Compound	Symmetry	System	Method	Remark	Result	observed
Sc4Ni3PtSb4	P-43m	-	DFT (PBEsol)	-	shear modulus (VRH average) 66.56 GPa; Young's modulus (Voigt–Reuss–Hill average) 167.8 GPa; maximum phonon frequency at Γ (simulation cell) 274.9 1/cm; enthalpy of mixing ΔH_mix from the F-43m end members ScPtSb and ScNiSb 12.24 meV per atom; ν_VRH 0.261; longitudinal wave speed c_L in a polycrystal 5.222 km/s	-
AgSn	I41/amd	-	DFT (r2SCAN)	-	electronic density of states near the Fermi level (within about 0.2 eV) 0.335 states/eV per atom; average v_F 10.58 10⁵ m/s; Drude plasma energy ħω_p averaged over directions 7.114 eV; bare in-plane plasma frequency ω_p,ab 6.845 eV; bare c-axis plasma frequency ω_p,c 7.624 eV; directionally averaged resistivity–mean free path product 11.10 10⁻¹⁶ Ω m²	-
Heusler TaNi2Ga	-	-	DFT-LDA	-	V/N 12.5 Å³ per atom	volume = 13.05 Å³/atom (diffraction)
Ir5Al4Ge	P4/mmm	-	DFT (PBEsol)	-	unit-cell edge length a 2.935 Å; ρ 13.93 g/cc; mean distance to the closest neighbouring atom 2.599 Å; minimum distance from Al to its nearest neighbors 2.581 Å; distance from Al to its farthest first-shell neighbor 3.264 Å	-
K5AuO2S	P4/mmm	-	SCAN+rVV10	-	V/N 26.9 Å³ per atom	-
Ni2Al	I4/mmm	keeping the Pt2Al lattice	DFT (PBEsol)	-	room-temperature resistivity 16.0 uOhm cm	-
calcium wolframate	I41/a	under biaxial strain of +0.75% in the (001) plane	DFT (PBEsol)	without LO-TO splitting	top zone-centre optical mode 903 1/cm	unstrained CaWO4 (scheelite, I41/a): highest zone-centre phonon = 912 cm⁻¹ (single crystal, Raman, Ag mode)
scandium orthovanadate	Cmcm	-	r2SCAN0	-	calculated E_g^dir 5.665 eV	ScVO4 (I41/amd): optical gap = 3.49 eV (77 K, lowest band of the luminescence excitation spectrum)
LaPtSi	I41md	-1.5% biaxial strain parallel to (001), zero out-of-plane strain	hybrid DFT (HSE06)	without LO-TO splitting	top zone-centre optical mode 344 1/cm	-
YAsO3	R3m	-	DFT (PBEsol)	-	m_e* 0.93 mₑ	-
Hf3Pd3Cu2AuIn3	Imm2	-	hybrid DFT (HSE06)	-	ΔH_f -0.59 eV per atom	-
Al2Si2O7	C2/m	-	SevenNet-l3i5 (machine-learned potential)	-	lowest zone-center optical phonon frequency (negative if imaginary) 68.21 1/cm	-
MgBeZn2Te4	P3m1	-	DFT (PBEsol)	-	bulk elastic modulus 47 GPa	-
trinickel silicide	Pm-3m	[110] axis strained uniaxially by -1%	DFT (r2SCAN)	-	V/N 10.3 Å³ per atom	-
CaYSeS	R3m	-	r2SCAN+SOC	-	V/N 23.3 Å³ per atom	-
CrMo3Ru2	R-3m	under biaxial strain of -2.4% in the (11-20) plane	PBEsol+DMFT	-	long-time d-shell moment in the paramagnet (maximum over sites) 0.187 Bohr magnetons; max. d-shell μ_inst 1.899 Bohr magnetons; ratio of the quasiparticle effective mass to the band mass 1.190	-